| crystal | space group | experiment | functional | atomic volume [Å³/atom] |
|---|---|---|---|---|
| MnSn2F6 | Pnnm, no. 58 | - | r²SCAN+U | 17.3 |
| MnSiB | Fdd2, no. 43 | - | r2SCAN meta-GGA | 9.1 |
| BiZnO2I | Amm2 | - | r²SCAN+rVV10 | 19.4 |
| Tl2Ca4O5 | P-3m1, no. 164 | - | r²SCAN+rVV10 | 16.0 |
| ScMnSi | P-62m | - | DFT (PBE) | 15.7 |
| Lu3NiAl5 | P-62m, no. 189 | - | r2SCAN meta-GGA | 18.8 |
| KLi2BN2 | I4/mmm, no. 139 | - | DFT (PBE) | 11.9 |
| Zn2Al2TaN5 | Cmc21, no. 36 | - | r2SCAN meta-GGA | 11.7 |
| CuGaSi2P4 | I-42m, no. 121 | - | HSE06+D3 | 17.8 |
| Sr2Mn4GeP3 | P4/mmm | - | r2SCAN meta-GGA | 19.8 |
| CaCu3Co4O12 | Im-3, no. 204 | - | r²SCAN+U | 8.9 |
| NiMn2P3O9F3 | P63mc | - | r²SCAN+rVV10 | 11.6 |
| Tl2MgO2 | R-3m, no. 166 | - | r²SCAN+rVV10 | 16.6 |
| Mg2Mn3Pt5 | P4/m, no. 83 | - | r2SCAN meta-GGA | 15.0 |
| RbAuSe | Cmcm | volume 31.76 Å³/atom (diffraction) | HSEsol | 32.2 |
| BiMgO2Br | P21/m, no. 11 | - | r2SCAN meta-GGA | 19.7 |